{"compound": "OsRu", "space_group": "Pmma", "method": "r2SCAN", "volume [Å³ per atom]": 13.7}
{"compound": "CdSnTe2", "space_group": "P3m1", "method": "r2SCAN+rVV10", "volume [Å³ per atom]": 33.9}
{"compound": "F8SSi", "space_group": "P21/m", "method": "r2SCAN+rVV10", "volume [Å³ per atom]": 13.2}
{"compound": "BaPb2Co3Ge3O12", "space_group": "P63", "method": "r2SCAN+U", "volume [Å³ per atom]": 15.6}
{"compound": "Ag2NiO7V2", "space_group": "C2/c", "method": "r2SCAN+U", "volume [Å³ per atom]": 12.9}
{"compound": "AlHf2O8Ta", "space_group": "I-42m", "method": "PBEsol", "volume [Å³ per atom]": 10.3}
{"compound": "Al2CaGe2", "space_group": "P-3m1", "lab value": "volume 21.68 Å³/atom (293 K, diffraction)", "method": "r2SCAN", "volume [Å³ per atom]": 21.5}
{"compound": "Dy2MgN6Ta2W", "space_group": "Cmcm", "method": "r2SCAN", "volume [Å³ per atom]": 11.3}
{"compound": "B4CoFeMnNi", "space_group": "Pm", "method": "r2SCAN", "volume [Å³ per atom]": 8.0}
{"compound": "NTi3", "space_group": "P6322", "method": "r2SCAN", "volume [Å³ per atom]": 13.8}
{"compound": "Sr3CaCo4N4", "space_group": "Pmmm", "method": "r2SCAN", "volume [Å³ per atom]": 16.8}
{"compound": "Li3O8Ru4", "space_group": "R3m", "method": "r2SCAN", "volume [Å³ per atom]": 9.8}